{"compound": "Ir5NiSi6", "space_group": "C2/m", "method": "MACE-MPA-0 (machine-learned potential)", "remark": "without LO-TO splitting", "top optical phonon [cm-1]": 374}
{"compound": "CuPtNi2Al2", "space_group": "Amm2", "system": "-1.6% axial strain in the [001] direction", "method": "DFT (r2SCAN)", "longest distance from Cu to its first shell of neighbours [Å]": 2.645, "mean transverse strain [%]": 0.617}
{"compound": "B2 MnPd", "space_group": "Pm-3m", "system": "-1% isotropic strain within the (111) plane", "method": "hybrid DFT (HSE06)", "remark": "not the ground state", "density of states within about 0.2 eV of the Fermi level [states/eV per atom]": 0.411, "spin polarisation near the Fermi level [%]": -32.13, "largest spin moment on one atom [μB]": 4.480, "energy relative to the unstrained cell [meV/atom]": 2.684, "mean in-plane stress, positive in tension [GPa]": -2.619, "measured": "unstrained MnPd (CuAuI type, P4/mmm): ordered moment = 4.4 μB (for Mn, 298 K, neutron diffraction)"}
{"compound": "gamma-Ti3O5", "space_group": "C2/c", "system": "+3% shear strain between [010] and [100]", "method": "DFT (r2SCAN)", "remark": "doubtful: the average over energy may be far from the value at the Fermi level itself, and can even change the other way", "density of states within about 0.4 eV of the Fermi level [states/eV per atom]": 0.679}
{"compound": "MgHgZn2Te4", "space_group": "Fmm2", "method": "DFT-PBEsol", "volume [Å³/atom]": 30.8}
{"compound": "TiNi5", "space_group": "C2/m", "method": "hybrid DFT (HSE06)", "energy of formation [eV/atom]": -0.16}
{"compound": "Ca4TiSiO8", "space_group": "Cmmm", "method": "vdW-DF2", "remark": "doubtful", "mean electron mass [m_e]": 1.18}
{"compound": "SiP", "space_group": "R-3m", "method": "vdW-DF-C09", "elastic constant C44 [GPa]": 17.82, "Poisson's ratio (Hill average)": 0.188}
{"compound": "C18H12F4", "space_group": "P-1", "system": "+1% axial strain in the [010] direction", "method": "HSE06+D3", "lattice constant a [Å]": 6.671, "lattice constant b [Å]": 7.370, "lattice constant c [Å]": 7.523, "density [g/cm³]": 1.461, "mean distance to the nearest neighbour [Å]": 1.165, "shortest distance from C to its first shell of neighbours [Å]": 1.079, "measured": "C18H12F4 (P-1): a = 6.752, b = 7.414, c = 7.515 Å (single crystal, 183 K, single-crystal X-ray diffraction, on the paper's own axes)"}
{"compound": "cubic Laves phase ZrFe2", "system": "-1.5% isotropic strain within the (001) plane", "method": "AM05", "calculated band gap [eV]": 0.00}
{"compound": "GaBiTe2", "space_group": "R-3m", "method": "MACE-MPA-0 (machine-learned potential)", "remark": "without LO-TO splitting", "top optical phonon [cm-1]": 108}
{"compound": "FeCoIn", "space_group": "P3m1", "method": "DFT (LDA)", "density of states within about 0.2 eV of the Fermi level [states/eV per atom]": 0.929, "spin polarisation near the Fermi level [%]": -36.34, "largest spin moment on one atom [μB]": 2.624, "magnetocrystalline anisotropy (positive for an easy axis) [meV/atom]": 0.037, "magnetocrystalline anisotropy per volume (positive for an easy axis) [MJ/m³]": 0.439, "orbital moment of the most magnetic element [μB]": 0.083}
{"compound": "La5RuSe4", "space_group": "I4/m", "method": "rev-vdW-DF2", "remark": "doubtful: it includes the strain energy of another functional's geometry", "energy of formation [eV/atom]": -1.60}
{"compound": "MgLaPd2", "space_group": "R-3m", "method": "DFT (r2SCAN)", "energy of formation [eV/atom]": -0.77}
{"compound": "CoNi3", "space_group": "P-6m2", "system": "+1.5% isotropic strain within the (0001) plane", "method": "DFT (LDA)", "net moment [μB/atom]": 0.86, "measured": "unstrained CoNi3 (alloy, Fm-3m): saturation moment per atom = 0.9625 μB (magnetic induction)"}
{"compound": "Cd3SnSe3Te", "space_group": "Amm2", "method": "DFT-PBEsol", "lowest optical phonon at the zone centre (negative if imaginary) [cm⁻¹]": 32.05}
{"compound": "LiYbMn2P2", "space_group": "P-3m1", "method": "DFT-PBEsol", "remark": "not the ground state; doubtful; without LO-TO splitting", "top optical phonon [cm-1]": 593}
{"compound": "YLuN2", "space_group": "P-3m1", "system": "8 GPa", "method": "DFT (r2SCAN)", "calculated band gap [eV]": 0.28}
{"compound": "LiCu4In", "space_group": "F-43m", "method": "r²SCAN-L", "remark": "doubtful: it includes the strain energy of another functional's geometry", "energy of formation [eV/atom]": -0.09}
{"compound": "Ga2AlB2As5", "space_group": "Cm", "system": "-1% isotropic strain within the (010) plane", "method": "DFT (r2SCAN)", "hole mass (harmonic mean over directions) [m_e]": 0.208, "energy relative to the unstrained cell [meV/atom]": 2.719, "mean in-plane stress, positive in tension [GPa]": -2.348}
{"compound": "Ta2MoAl8Ni", "space_group": "P3m1", "method": "PET-OMat-S (machine-learned potential)", "remark": "without LO-TO splitting", "top optical phonon [cm-1]": 548}
{"compound": "Ca4MgCdP2As2", "space_group": "Cm", "method": "DFT-PBEsol", "volume [Å³/atom]": 23.9}
{"compound": "RbMgIrCl6", "space_group": "P312", "method": "SCAN+rVV10", "hole mass (harmonic mean over directions) [m_e]": 3.332, "median energy of the optical transitions [eV]": 9.763}
{"compound": "RuN3O3Br", "space_group": "P63mc", "method": "rVV10", "remark": "doubtful", "hole mass (harmonic mean over directions) [m_e]": 2.285}
{"compound": "Cu2CrGeSe4", "space_group": "I-42m", "system": "-1.5% isotropic strain within the (001) plane", "method": "DFT (r2SCAN)", "net moment [μB/atom]": 0.50}
{"compound": "Fe2Ga2O5", "space_group": "P-3m1", "system": "non-spin-polarized", "method": "DFT (LDA)", "remark": "doubtful: it includes the strain energy of another functional's geometry", "energy relative to the ferromagnetic start [meV per Fe atom]": 603.8}
{"compound": "Sr2ZrO2Se2", "space_group": "I4/mmm", "method": "hybrid DFT (HSE06)", "elastic constant C33 [GPa]": 89.52, "elastic constant C44 [GPa]": 32.40, "Poisson's ratio (Hill average)": 0.225, "longitudinal speed of sound in a polycrystal [km/s]": 5.161, "transverse speed of sound in a polycrystal [km/s]": 3.073, "elastic Debye temperature [K]": 370.0}
{"compound": "PtCoCu6", "space_group": "P4/mmm", "method": "DFT (LDA)", "net moment [μB/atom]": 0.17}
{"compound": "La3Zr3Pd8", "space_group": "R3", "system": "with the lattice vectors of La3Y3Pd8", "method": "TASK", "calculated band gap [eV]": 0.00}
{"compound": "Hf2VTe6", "space_group": "C2/m", "method": "MGGAC", "net moment [μB/atom]": 0.18}
{"compound": "HfB12", "space_group": "Fm-3m", "method": "DFT (LDA)", "density of states within about 0.4 eV of the Fermi level [states/eV per atom]": 0.097}
{"compound": "Ga2SiGeO6", "space_group": "P31m", "method": "hybrid DFT (HSE06)", "volume [Å³/atom]": 12.0}